According to M06, HP3-SiS2 (+1.6% biaxial strain in the (110) plane, other dimensions held) has a theoretical band-gap energy of 5.10 eV.
At the PET-OMAD-S (machine-learned potential) level, CsKCu2Cd2S4 [Cmm2, No. 35] (remark: doubtful: the cell and its end members may not have kept one structure) shows an alloy formation enthalpy from the Cmme parent compounds CsCuCdS2 and KCuCdS2 of 5.108 meV per atom.
According to DFT (r2SCAN), CuSiAsS [R3m, No. 160] has a lowest optical-branch frequency at the BZ center (negative for an imaginary mode) of 77.47 1/cm.
At the DFT (PBEsol) level, Be4Se3O [P-43m, No. 215] shows a bulk modulus B of 98 GPa.
At the DFT (PBEsol) level, PbMg4Te2Se3 [Cm, No. 8] (remark: doubtful) shows a harmonic mean of the directional hole effective masses of 1.335 mₑ.
At the DD-r²SCANH level, Be2CuAlTe4 [I-42m] shows a theoretical band-gap energy of 2.55 eV.
At the DFT (r2SCAN) level, magnesium cadmium zinc sulfide (Mg2Cd3ZnS6) [P-4m2, No. 115] shows a lowest optical-branch frequency at the BZ center (negative for an imaginary mode) of 41.52 1/cm, a Tr(κ_L)/3 at 300 K of 9.957 W/m·K, a κ_L (⊥ c, 300 K) of 11.17 W/m·K, a κ_L,c(300 K) of 7.524 W/m·K and a mean phonon thermal conductivity κ_ph at 300 K, excluding phonon-isotope scattering of 10.32 W/m·K.
According to DFT (PBEsol), intermetallic TaNi6Cd [P4/mmm, No. 123] (on the lattice of TaNi6In) has a mean density of states in a window of roughly ±0.2 eV centred on E_F of 0.888 states/eV per atom.
According to TASK, scandium silver sulfide (ScAgS2) [P3m1, No. 156] has an electron band mass of 1.01 mₑ.
At the rev-vdW-DF2 level, InGaAlBN4 [I-4, No. 82] shows a V/N of 10.7 A^3/atom.
Experimentally, CaSi2 (layered Zintl phase, R-3m) at ambient pressure has a highest zone-centre phonon of 415 cm⁻¹ (powder, Raman spectroscopy). At the BLYP level, AlB2-type CaSi2 (at 10 GPa) (remark: without LO-TO splitting) shows an ω_max(Γ) of 446 1/cm.
In the lab, unstrained KAlSiO4 (P63) shows a volume of 14.35 Å³/atom (diffraction). At the DFT (PBEsol) level, KAlSiO4 [I-4, No. 82] (+1.2% biaxial strain in the (110) plane) shows a V/N of 15.6 A^3/atom.